DFT (PBE) gives Mn3CuIn10 in P63/mmc a magnetic moment per atom of 0.00 Bohr magnetons per atom. LAK gives VTaO4 in I41md, no. 109 a magnetic moment per atom of 0.33 Bohr magnetons per atom. RPBE gives MnCoS in F-43m, no. 216 (pressure: 6 GPa) a magnetic moment per atom of 1.33 Bohr magnetons per atom. LDA (VWN) predicts that Fe9CoPtPd in Pm has a magnetic moment per atom of 2.17 Bohr magnetons per atom. DFT-LDA predicts that ordered CrP0.5As0.5 in Pmn21, no. 31 (+3% uniaxial deformation along [010]) has a magnetic moment per atom of 0.44 Bohr magnetons per atom. PW91 gives ScZrVMn in Pmmm, no. 47 (remark: not the ground state) a magnetic moment per atom of 1.03 Bohr magnetons per atom. DFT (r2SCAN) gives K2VCrF8 in P2/c a magnetic moment per atom of 0.42 Bohr magnetons per atom. PBE+U predicts that Ba3V2MoO9 in P1, no. 1 has a magnetic moment per atom of 0.27 Bohr magnetons per atom. DFT (r2SCAN) gives Sr2Mn2CuO5 in C2/m, no. 12 a magnetic moment per atom of 0.00 Bohr magnetons per atom. DFT (PBE) gives bixbyite-type vanadium(III) oxide a magnetic moment per atom of 0.80 Bohr magnetons per atom. DFT (PBE) gives Fe2RhNi in P4/mmm, no. 123 a magnetic moment per atom of 1.88 Bohr magnetons per atom. PBE+U gives K2Mn3GaO8 in C2/m, no. 12 a magnetic moment per atom of 0.71 Bohr magnetons per atom. DFT-LDA predicts that CoNiSi2 in Pmm2, no. 25 ([001]–[010] shear strain: +4.5%) has a magnetic moment per atom of 0.00 Bohr magnetons per atom. DFT (PBE) predicts that HfTi2VS8 in Pmmm has a magnetic moment per atom of 0.08 Bohr magnetons per atom. DFT-LDA predicts that a sheet of MnBi2S4 has a magnetic moment per atom of 0.71 Bohr magnetons per atom. PBE+U predicts that La4FeCoO8 in Cmmm, no. 65 has a magnetic moment per atom of 0.21 Bohr magnetons per atom. In the lab, FeB (Pnma) shows a saturation moment per atom of 0.56 μB (extrapolated to 0 K). DFT (PBE) gives B27 iron monoboride a magnetic moment per atom of 0.58 Bohr magnetons per atom. DFT (PBE) predicts that Sr2RuSnO6 in C2/m, no. 12 (under biaxial strain of +2% in the (100) plane, other dimensions fixed) has a magnetic moment per atom of 0.20 Bohr magnetons per atom. When unstrained MnCr2S4 (Fd-3m) is measured, the saturation moment per atom is 0.1857 μB (powder, 4.2 K, magnetisation). WC predicts that manganese thiochromite in C2/m, no. 12 (+2.4% uniaxial deformation along [010]) has a magnetic moment per atom of 0.15 Bohr magnetons per atom. LDA (VWN) gives an isolated sheet of ferrous bromide (biaxial strain ε∥ = +1%) a magnetic moment per atom of 1.33 Bohr magnetons per atom. optB88-vdW gives Ti4Cu5Ni in P4/mmm, no. 123 a magnetic moment per atom of 0.23 Bohr magnetons per atom. DFT (PBEsol) predicts that an isolated sheet of HfVS4 (biaxial strain ε∥ = +4%) has a magnetic moment per atom of 0.17 Bohr magnetons per atom. DFT (PBEsol) gives Fe2Mo in P63/mmc, no. 194 (+1% uniaxial deformation along [11-20]) (remark: doubtful) a magnetic moment per atom of 0.39 Bohr magnetons per atom. DFT (PBEsol) predicts that WMn in Pm-3m, no. 221 (remark: not the ground state; doubtful) has a magnetic moment per atom of 0.29 Bohr magnetons per atom.